DFT results

crystal & space group & theory & average volume per atom [A^3/atom] & experimental value \\
\hline
La2O6S & C2/c & hybrid DFT (HSE06) & 13.8 & - \\
GeSi & Pnma & vdW-DF3-opt2 & 21.6 & - \\
C4CeTh3 & P4/mmm & r2SCAN+rVV10 & 18.7 & - \\
Ga5In3N2O9 & P3m1 & hybrid DFT (HSE06) & 11.5 & - \\
BC4PSi4 & R3m & DFT (r2SCAN) & 10.7 & - \\
ZnBeSiO4 & R-3 & DFT (r2SCAN) & 10.4 & - \\
Ca3I3P & I4_132 & DFT (r2SCAN) & 33.9 & volume = 33.35 Å³/atom (diffraction) \\
maslovite (BiPtTe) & - & DFT (r2SCAN) & 25.3 & - \\
AuGe6LuPt5Ti5 & Pmm2 & DFT (r2SCAN) & 18.2 & - \\
GeSc2Se14Zr5 & P1 & DFT (r2SCAN) & 25.9 & - \\
HfSn3S8 & P63mc & HSE06+D3 & 21.8 & - \\
V2AsSe & P21/m & DFT (PBEsol) & 14.9 & - \\